Calculated properties

Within DFT (PBEsol), AlB2-type B2Ti is found to have an elastic stiffness constant C33 of 477.3 GPa, an elastic stiffness constant C44 of 275.9 GPa, a ν (Hill average) of 0.119, a longitudinal wave velocity of the polycrystalline aggregate of 11.69 km/s, a S-wave velocity of the polycrystalline material of 7.691 km/s and a Debye temperature from elastic constants of 1234 K. Experimentally, it has a C33 of 440 GPa (hexagonal, single crystal, 298 K), a C44 of 263.2 GPa (single crystal, 300 K, rectangular parallelepiped resonance), a Poisson's ratio of 0.11 (AlB2 type), a longitudinal speed of sound of 11.3 km/s (ceramic, elastic shock wave velocity), a transverse speed of sound of 7000 m/s (ceramic) and a Debye temperature of 807 K (calorimetric, low temperature, acoustic modes only convention, low-temperature heat capacity).

TiNb2CN2 (P-6m2) was studied in DFT (r2SCAN), where its elastic stiffness constant C33 equals 775.0 GPa, its elastic stiffness constant C44 equals 106.2 GPa, its Drude plasma energy ħω_p averaged over directions equals 4.116 eV, its intraband plasma energy for polarisation parallel to the basal plane equals 4.312 eV, its direction-averaged ρλ equals 9.384 10⁻¹⁶ Ω m² and its ρλ figure of merit for basal-plane transport equals 8.410 10⁻¹⁶ Ω m².

Within DFT (PBEsol), matlockite-type BaFI (P4/nmm) is found to have an elastic stiffness constant C33 of 34.89 GPa, an elastic stiffness constant C44 of 21.78 GPa, a ν (Hill average) of 0.282, a longitudinal wave velocity of the polycrystalline aggregate of 3.169 km/s, a S-wave velocity of the polycrystalline material of 1.745 km/s and a Debye temperature from elastic constants of 191.3 K. When BaFI (P4/nmm) is measured, the C33 is 31.9 GPa (sound velocities) and the C44 is 19.2 GPa (sound velocities).

Within DFT (PBEsol), scheelite-type GeO4Zr is found to have an elastic stiffness constant C33 of 323.8 GPa, an elastic stiffness constant C44 of 75.14 GPa, a ν (Hill average) of 0.319, a longitudinal wave velocity of the polycrystalline aggregate of 7.561 km/s, a S-wave velocity of the polycrystalline material of 3.899 km/s and a Debye temperature from elastic constants of 595.3 K.

Within DFT (PBEsol), CaWO4 (I41/a) is found to have an elastic stiffness constant C33 of 128.5 GPa, an elastic stiffness constant C44 of 28.00 GPa, a ν (Hill average) of 0.342, a longitudinal wave velocity of the polycrystalline aggregate of 4.394 km/s, a S-wave velocity of the polycrystalline material of 2.151 km/s and a Debye temperature from elastic constants of 307.2 K. When CaWO4 (I41/a) is measured, the C33 is 130.18 GPa (single crystal), the C44 is 33.7 GPa (scheelite, single crystal, 298 K), the Poisson's ratio is 0.31 (tetragonal, 293 K, Hill average of single-crystal elastic constants), the longitudinal speed of sound is 4.553 km/s (tetragonal, 295 K, Hill average of single-crystal elastic constants), the transverse speed of sound is 2.466 km/s (tetragonal, 293 K, Hill average of measured adiabatic single-crystal elastic constants) and the Debye temperature is 348.1 K (tetragonal, 295 K, from elastic constants, Hill average of single-crystal elastic constants).

YCo3B2 (P6/mmm) was studied in DFT (PBEsol), where its elastic stiffness constant C33 equals 325.2 GPa, its elastic stiffness constant C44 equals 142.4 GPa, its ν (Hill average) equals 0.255, its longitudinal wave velocity of the polycrystalline aggregate equals 7.285 km/s, its S-wave velocity of the polycrystalline material equals 4.178 km/s and its Debye temperature from elastic constants equals 630.7 K. In the lab, it shows a Debye temperature of 573 K (calorimetric, specific heat).

Within DFT (PBEsol), GeC (R-3m) (+1.2% biaxial strain in the (0001) plane) is found to have an elastic stiffness constant C33 of 402.5 GPa, an elastic stiffness constant C44 of 97.30 GPa, a strain energy of 4.597 meV per atom, a direction-averaged in-plane stress σ_ip (positive for tension) of 5.039 GPa, a ν (Hill average) of 0.162 and a longitudinal wave velocity of the polycrystalline aggregate of 7.556 km/s.

Within DFT (PBEsol), AlInN4Sc2 (R-3m) is found to have an elastic stiffness constant C33 of 422.8 GPa, an elastic stiffness constant C44 of 107.1 GPa, a ν (Hill average) of 0.257, a longitudinal wave velocity of the polycrystalline aggregate of 8.282 km/s, a S-wave velocity of the polycrystalline material of 4.738 km/s and a Debye temperature from elastic constants of 708.2 K.

AlIn2PSb2 (I-4m2) was studied in DFT (PBEsol), where its elastic stiffness constant C33 equals 77.38 GPa, its elastic stiffness constant C44 equals 33.71 GPa, its ν (Hill average) equals 0.286, its Vickers hardness (empirical model) equals 3.986 GPa, its longitudinal wave velocity of the polycrystalline aggregate equals 4.211 km/s and its S-wave velocity of the polycrystalline material equals 2.305 km/s.

HfN4Ti2Zr (P4mm) was studied in DFT (PBEsol), where its elastic stiffness constant C33 equals 569.6 GPa, its elastic stiffness constant C44 equals 137.4 GPa, its ν (Hill average) equals 0.240, its longitudinal wave velocity of the polycrystalline aggregate equals 7.778 km/s, its S-wave velocity of the polycrystalline material equals 4.548 km/s and its Debye temperature from elastic constants equals 683.7 K.

TaTiMo (P3m1) was studied in DFT (PBEsol), where its elastic stiffness constant C33 equals 263.0 GPa, its elastic stiffness constant C44 equals 84.65 GPa, its Drude plasma energy ħω_p averaged over directions equals 5.044 eV, its intraband plasma energy for polarisation parallel to the basal plane equals 4.515 eV, its unscreened plasma frequency along c equals 5.964 eV and its direction-averaged ρλ equals 7.925 10⁻¹⁶ Ω m².

Within DFT (PBEsol), cristobalite-type AsBO4 (I-4) (at 6 GPa) is found to have an elastic stiffness constant C33 of 134.2 GPa, an elastic stiffness constant C44 of 62.68 GPa, a ν (Hill average) of 0.257, a longitudinal wave velocity of the polycrystalline aggregate of 5.752 km/s, a S-wave velocity of the polycrystalline material of 3.289 km/s and a Debye temperature from elastic constants of 496.9 K.

Mo3N4V (P-6m2) was studied in DFT (r2SCAN), where its elastic stiffness constant C33 equals 801.0 GPa, its elastic stiffness constant C44 equals 159.4 GPa, its ν (Hill average) equals 0.262, its longitudinal wave velocity of the polycrystalline aggregate equals 8.706 km/s, its S-wave velocity of the polycrystalline material equals 4.945 km/s and its Debye temperature from elastic constants equals 767.9 K.

C3HfZr2 (I4/mmm) was studied in DFT (PBEsol), where its elastic stiffness constant C33 equals 514.6 GPa, its elastic stiffness constant C44 equals 160.5 GPa, its ν (Hill average) equals 0.206, its longitudinal wave velocity of the polycrystalline aggregate equals 7.392 km/s, its S-wave velocity of the polycrystalline material equals 4.495 km/s and its Debye temperature from elastic constants equals 636.0 K.

Within DFT (PBEsol), GaInN3Sc (P3m1) ((0001) in-plane biaxial strain of +1.5%) is found to have an elastic stiffness constant C33 of 366.8 GPa, an elastic stiffness constant C44 of 90.40 GPa, a strain energy of 6.567 meV per atom, a ν (Hill average) of 0.285, a longitudinal wave velocity of the polycrystalline aggregate of 6.778 km/s and a S-wave velocity of the polycrystalline material of 3.714 km/s.

Within DFT (PBEsol), Zr2HfCN2 (I4/mmm) is found to have an elastic stiffness constant C33 of 569.4 GPa, an elastic stiffness constant C44 of 155.8 GPa, a ν (Hill average) of 0.218, a longitudinal wave velocity of the polycrystalline aggregate of 7.418 km/s, a S-wave velocity of the polycrystalline material of 4.456 km/s and a Debye temperature from elastic constants of 641.7 K.

defect chalcopyrite Ga2Te4Zn was studied in DFT (PBEsol), where its elastic stiffness constant C33 equals 55.10 GPa, its elastic stiffness constant C44 equals 29.07 GPa, its ν (Hill average) equals 0.244, its longitudinal wave velocity of the polycrystalline aggregate equals 3.331 km/s, its S-wave velocity of the polycrystalline material equals 1.939 km/s and its Debye temperature from elastic constants equals 207.1 K.

tetragonal F2HK was studied in DFT (PBEsol), where its elastic stiffness constant C33 equals 48.63 GPa, its elastic stiffness constant C44 equals 11.19 GPa, its ν (Hill average) equals 0.280, its longitudinal wave velocity of the polycrystalline aggregate equals 4.487 km/s, its S-wave velocity of the polycrystalline material equals 2.480 km/s and its Debye temperature from elastic constants equals 347.5 K.

Within DFT (PBEsol), zincite (OZn) ((0001) in-plane biaxial strain of -0.5%) is found to have an elastic stiffness constant C33 of 226.0 GPa, an elastic stiffness constant C44 of 34.35 GPa, a strain energy of 0.628 meV per atom, a direction-averaged in-plane stress σ_ip (positive for tension) of -1.032 GPa, a ν (Hill average) of 0.380 and a longitudinal wave velocity of the polycrystalline aggregate of 5.927 km/s. When unstrained OZn (P63mc) is measured, the C33 is 210.9 GPa (single crystal). When unstrained OZn (hexagonal, point group 6mm, P63mc) is measured, the longitudinal speed of sound is 6400 m/s (single crystal, extensional mode). When unstrained OZn (wurtzite, P63mc) is measured, the C44 is 44.3 GPa and the Poisson's ratio is 0.35 (single crystal, average computed from measured stiffnesses).

CN2NbW2 (P-6m2) was studied in DFT (r2SCAN), where its elastic stiffness constant C33 equals 855.0 GPa, its elastic stiffness constant C44 equals 224.6 GPa, its ν (Hill average) equals 0.230, its longitudinal wave velocity of the polycrystalline aggregate equals 7.338 km/s, its S-wave velocity of the polycrystalline material equals 4.346 km/s and its Debye temperature from elastic constants equals 655.6 K.

Within DFT (r2SCAN), HfV2NbN4 (P-6m2) is found to have an elastic stiffness constant C33 of 678.1 GPa, an elastic stiffness constant C44 of 149.2 GPa, a ν (Hill average) of 0.251, a longitudinal wave velocity of the polycrystalline aggregate of 7.846 km/s, a S-wave velocity of the polycrystalline material of 4.527 km/s and a Debye temperature from elastic constants of 698.4 K.

HfSe4Sn (I-4) was studied in DFT (PBEsol), where its elastic stiffness constant C33 equals 28.74 GPa, its elastic stiffness constant C44 equals 11.51 GPa, its ν (Hill average) equals 0.270, its longitudinal wave velocity of the polycrystalline aggregate equals 2.066 km/s, its S-wave velocity of the polycrystalline material equals 1.159 km/s and its Debye temperature from elastic constants equals 123.3 K.

Within DFT (PBEsol), B2AsSb (P-4m2) (+3.6% biaxial strain in the (001) plane) is found to have an elastic stiffness constant C33 of 185.0 GPa, an elastic stiffness constant C44 of 113.7 GPa, a strain energy of 29.31 meV per atom, a direction-averaged in-plane stress σ_ip (positive for tension) of 7.889 GPa, a ν (Hill average) of 0.131 and a longitudinal wave velocity of the polycrystalline aggregate of 6.329 km/s.

Within DFT (PBEsol), BLiO4Sn (I-4) is found to have an elastic stiffness constant C33 of 102.0 GPa, an elastic stiffness constant C44 of 47.20 GPa, a ν (Hill average) of 0.287, a longitudinal wave velocity of the polycrystalline aggregate of 5.635 km/s, a S-wave velocity of the polycrystalline material of 3.081 km/s and a Debye temperature from elastic constants of 458.1 K.